Computed values

HSEsol gives BaAl$_{2}$GeSe$_{6}$ in P1 a cell volume per atom of 26.2 Å³ per atom. r2SCAN+rVV10 gives Tl$_{2}$PbCdTe$_{4}$ in I222 a cell volume per atom of 31.1 Å³ per atom. PBE gives Pt$_{2}$Al$_{3}$ in P$\bar{3}$m1 a cell volume per atom of 16.3 Å³ per atom. PBE predicts that Ni$_{6}$Ga$_{2}$Si in P$\bar{6}$2m has a cell volume per atom of 11.7 Å³ per atom. r²SCAN gives LiYPt$_{2}$ in Fm$\bar{3}$m a cell volume per atom of 17.9 Å³ per atom. PBE predicts that Ag$_{4}$BiTa$_{3}$O$_{12}$ in R$\bar{3}$ has a cell volume per atom of 12.8 Å³ per atom. PBE predicts that SbB$_{3}$O$_{6}$ in Cc has a cell volume per atom of 24.8 Å³ per atom. r²SCAN predicts that Pt3Ga in Cmcm has a cell volume per atom of 15.1 Å³ per atom. Experiment gives Pt3Ga (P4/mbm) a volume of 14.76 Å³/atom (diffraction). r2SCAN0 predicts that Cd2ZrF8 in I-42m has a cell volume per atom of 13.2 Å³ per atom. r²SCAN predicts that CsAuS$_{2}$ in P2/c has a cell volume per atom of 33.5 Å³ per atom. r²SCAN predicts that uranium diarsenide in P4/nmm has a cell volume per atom of 21.9 Å³ per atom. In the lab, it shows a volume of 21.15 Å³/atom (diffraction). PBE gives HfV$_{2}$H in P6$_{3}$/mmc a cell volume per atom of 13.1 Å³ per atom.